Simulation summary

crystal; symmetry; case; functional; remark; result; expt.
rhombohedral Eu4CdSTe4; No. 160; -; PBEsol; -; magnetization M 2.79 Bohr magnetons per atom; -
trigonal MgCu2ZnGa2; No. 164; -; r²SCAN+SOC; -; mean atomic volume 14.8 Å^3/atom; -
tetragonal Sc3Ru2Tl; No. 123; at the lattice parameters of Sc3Ru2Al; HSE06; -; calculated energy band gap 0.00 eV; -
SrCu2O2; I41/amd; +2% uniaxial strain along [001], other dimensions held; TM; -; "E_strain 2.991 meV atom⁻¹; longitudinal stress in uniaxial tension (+) or compression (−) 3.867 GPa"; -
tetragonal Cs5AuBr4; No. 139; -; r²SCAN+D3(BJ)-ATM; -; CBM effective mass 0.51 mₑ; -
tetragonal Sr2MnSnO6; No. 87; -2.4% isotropic strain within the (001) plane; r²SCAN+rVV10; -; magnetization M 0.30 Bohr magnetons per atom; -
trigonal CsPbTlCl6; No. 149; +2% biaxial (11-20) strain at constant perpendicular cell length; mBEEF; -; calculated energy band gap 2.35 eV; -
monoclinic CsLiCdO2; No. 12; -; PBEsol; -; heat of formation -1.36 eV per atom; -
trigonal Cs2LiRhCl6; No. 164; -; r²SCAN+D3(BJ)+SOC; -; mean atomic volume 26.3 Å^3/atom; -
tetragonal TiTa2Nb3; No. 123; under uniaxial strain of +3% in the [110] direction; OFR2; -; "near-Fermi-level density of states (DOS, window half-width ≈ 0.2 eV) 1.645 states/eV per atom; E_strain 4.527 meV atom⁻¹; longitudinal stress in uniaxial tension (+) or compression (−) 2.791 GPa"; -
rhombohedral CdGaSbSe; No. 160; -2% isotropic strain within the (0001) plane; PBEsol; -; mean atomic volume 27.5 Å^3/atom; -
Ba2HgAuAs2; P-6m2; -; WC; -; calculated energy band gap 0.00 eV; -
tetragonal Pr2Zr2O5S2; No. 139; -; r²SCAN; -; maximum atom-resolved spin moment 1.857 Bohr magnetons; -
trigonal Cs2PdF6; No. 164; P = 5 GPa; r²SCAN; -; volume change -12.44 %; -
tetragonal BeHgS2; No. 115; -; HSE06; -; calculated energy band gap 2.12 eV; -
ScInO; R-3m; -; SevenNet-0 (machine-learned potential); doubtful: it relaxed to a cell whose proportions differ from the given one's by over 8%; mean atomic volume 19.0 Å^3/atom; -
tetragonal RaNaSF; No. 129; -; PBEsol; without LO-TO splitting; maximum zone-center phonon frequency (no LO-TO splitting) 305 cm⁻¹; -
hexagonal SiGe; No. 186; +1% isotropic strain within the (10-10) plane; Tersoff (force field); -; mean atomic volume 21.6 Å^3/atom; -
monoclinic Mg2Si2P3As; No. 5; -; PBEsol; -; bulk modulus K 72 GPa; -
hexagonal BaGaSi; No. 187; -; r²SCAN+D3(BJ); -; "near-Fermi-level density of states (DOS, window half-width ≈ 0.4 eV) 0.422 states/eV per atom; E_mix (ref. BaSi2 and BaGa2, both P-3m1) -54.80 meV atom⁻¹"; -
hexagonal SrHgSi; No. 194; under uniaxial strain of +2.4% in the [0001] direction; SOGGA; doubtful: the k-mesh, or the interpolation on it, may be too coarse; longitudinal stress in uniaxial tension (+) or compression (−) 0.963 GPa; -
HfSiO4; I41/amd; -2% biaxial strain in the (110) plane; PBEsol; -; mean atomic volume 10.6 Å^3/atom; unstrained HfSiO4 (I41/amd): volume = 10.73 Å³/atom (diffraction)
tetragonal Ti3AuZn2; No. 99; -; HSE06; -; calculated energy band gap 0.00 eV; -
half-Heusler ScPtSb; F-43m; -; r²SCAN; -; mean atomic volume 21.4 Å^3/atom; -